Computed values

Formula; Space group; System; Method; Result; expt.
AuGe₄CdSb₄; P2; at 3 GPa; PBEsol; "lattice constant a 6.123 Å; lattice constant b 6.258 Å; lattice constant c 6.631 Å; density 8.107 g/cm³; mean distance to the nearest neighbour 2.641 Å; mean distance from the Cd site to its 8 nearest neighbours 3.038 Å"; -
wurtzite-stannite copper zinc silicon selenide; -; -1% biaxial strain in the (010) plane; HSE06; "lattice constant a 7.692 Å; lattice constant b 6.893 Å; lattice constant c 6.415 Å; density 5.238 g/cm³; mean distance to the nearest neighbour 2.335 Å; shortest distance from Zn to its first shell of neighbours 2.440 Å"; "Cu2ZnSiSe4 (Pmn21): a = 7.83, b = 6.737, c = 6.449 Å (295 K, X-ray powder diffraction, on the paper's own axes); unstrained Cu2ZnSiSe4 (orthorhombic, Pmn21): density 5.22 g/cm³"
Cr₂Ir₂CoNi; Pm; -; r2SCAN; "lattice constant a 4.454 Å; lattice constant b 4.130 Å; lattice constant c 4.479 Å; density 14.06 g/cm³; mean distance to the nearest neighbour 2.504 Å; β of the conventional cell 119.7 °"; -
Ru₅RhPt₂; P3m1; +2.25% uniaxial strain along [11-20]; r2SCAN; "lattice constant a 2.726 Å; lattice constant c 17.41 Å; density 14.59 g/cm³; mean distance to the nearest neighbour 2.632 Å; shortest distance from Rh to its first shell of neighbours 2.670 Å; longest distance from Rh to its first shell of neighbours 2.785 Å"; -
Ru4Ag2CuNi5; Cm; Cm order with 44% unlike pairs; r2SCAN; "lattice constant a 5.297 Å; lattice constant b 8.606 Å; lattice constant c 7.053 Å; density 10.28 g/cm³; mean distance to the nearest neighbour 2.555 Å; β of the conventional cell 100.8 °"; -
W₄Te₇S; Pm; +1.5% biaxial strain in the (001) plane; r2SCAN+D3(BJ); "lattice constant a 6.257 Å; lattice constant b 3.506 Å; lattice constant c 13.95 Å; density 9.014 g/cm³; mean distance to the nearest neighbour 2.697 Å; shortest distance from W to its first shell of neighbours 2.518 Å"; -
Sr₂ScAuO₆; Fm3̄m; at 6 GPa; HSE06; "lattice constant a 7.929 Å; density 6.837 g/cm³; mean distance to the nearest neighbour 2.122 Å; shortest distance from Sr to its first shell of neighbours 2.804 Å; longest distance from Sr to its first shell of neighbours 2.804 Å; change in volume -3.416 %"; -
SrZrSb; I4/mmm; +3.6% biaxial strain in the (001) plane; r2SCAN; "lattice constant a 4.651 Å; lattice constant c 17.19 Å; density 5.369 g/cm³; mean distance to the nearest neighbour 3.206 Å; shortest distance from Sb to its first shell of neighbours 3.107 Å; longest distance from Sb to its first shell of neighbours 3.598 Å"; -